Computed values

| Crystal | Space group | Case | Functional | Remark | Calculated energy band gap [eV] | expt. |
|---|---|---|---|---|---|---|
| InSbO4 | I41/amd | - | hybrid DFT (HSE06) | - | 2.56 | - |
| RuAsTe | P2_1/c, #14 | sheared by +1.8% between the [100] and [010] axes | DFT (LDA) | - | 0.86 | - |
| AlB2N3 | P3m1, #156 | - | PBE0 | - | 5.13 | - |
| YNbO4 | P2/c, #13 | - | hybrid DFT (HSE06) | - | 5.05 | YNbO4 (C2/c): band gap 4.1 eV (powder, absorption edge and luminescence excitation) |
| SrMgSb | I4/mmm, #139 | P = 8 GPa | hybrid DFT (HSE06) | - | 0.00 | - |
| Ga4Al3PAs6 | R3m, #160 | ε_[0001] = +1.5%, uniaxial | hybrid DFT (HSE06) | - | 1.70 | - |
| CdAu5Al | P4/mmm, #123 | - | DFT (r2SCAN) | - | 0.00 | - |
| Ta4Mo3 | R-3m | - | hybrid DFT (HSE06) | - | 0.00 | - |
| Li2ThPbSe4 | P2/m | - | hybrid DFT (HSE06) | - | 1.85 | - |
| CuSc4AlTe8 | P-42m, #111 | - | HSEsol | - | 1.74 | - |
| Hf2V3Cu | R-3m, #166 | - | WC | - | 0.00 | - |
| InTaO4 | Cmmm, #65 | fixed GaTaO4 cell | DFT (LDA) | - | 2.76 | - |
| CoRh | Amm2, #38 | fixed FeCo cell | HSE12 | doubtful: it relaxed to a cell whose proportions differ from the given one's by over 8% | 0.00 | - |
| wurtzite BeO | P63mc | - | DFT (r2SCAN) | - | 8.51 | band gap 10.4 eV |
| InGa5P3Sb3 | P3m1, #156 | (11-20)-plane biaxial strain: -3% | DFT (LDA) | - | 0.00 | - |
| ScAgZnAl | F-43m | +3% biaxial strain in the (001) plane, other dimensions held | hybrid DFT (HSE06) | - | 0.00 | - |
| Na4H2O2BrCl | Pm, #6 | uniaxial ε_[010] = -3%, ε⊥ = 0 | DFT (PBEsol) | - | 3.46 | - |
| TiTa2Ru | F-43m | at 9 GPa | GW (G0W0@PBEsol) | - | 0.00 | - |
| MgSc2SnN4 | I-42m, #121 | - | RS-DDH | - | 3.36 | - |
| LuSc3S4F4 | I4mm | +1.5% biaxial strain in the (110) plane | HISS+SOC | - | 2.10 | - |
| rhombohedral Ba2BiSbO6 | - | (0001)-plane biaxial strain: -1% | optB88-vdW | - | 1.95 | - |
| Au3SbSe4 | P-43m, #215 | - | DFT (PBEsol) | - | 0.00 | - |
| Ca2MgSe3 | Immm | - | hybrid DFT (HSE06) | - | 3.20 | - |
| Na2TaBiO6 | R3, #146 | (0001)-plane biaxial strain: +1.6% | DD-r2SCANH | - | 3.05 | - |
| Cd6Te4SSe | Cm, #8 | - | hybrid DFT (HSE06) | - | 1.58 | - |
| FeS | P4/nmm, #129 | - | PBEsol+SOC | - | 0.00 | FeS (P-62c): band gap 0.1 eV (p-type) |
| Nb4InGaC2 | P-6m2, #187 | - | WC | - | 0.00 | - |
| CuAsTe | Pnma, #62 | - | DFT (r2SCAN) | - | 0.00 | - |
| Cs3AuBr2 | Immm, #71 | - | DFT (r2SCAN) | - | 3.59 | - |
| Bi2GeO5 | Cmc2_1, #36 | (001)-plane biaxial strain: +1% | r2SCAN+rVV10 | - | 3.01 | Bi2GeO5 (orthorhombic, Cmc21): optical gap 3.35 eV (powder, nanostructure, from absorption edge near 370 nm, nanosheet microflowers, UV-vis diffuse reflectance) |
| ordered Cs2S0.5Se0.5 | R-3m, #166 | - | DFT (r2SCAN) | - | 2.21 | - |
| beta-cristobalite SiO2 | I-42d | +3% uniaxial strain along [100] | hybrid DFT (HSE06) | - | 7.41 | unstrained SiO2 (phase not stated): band gap 9.0 eV (300 K) |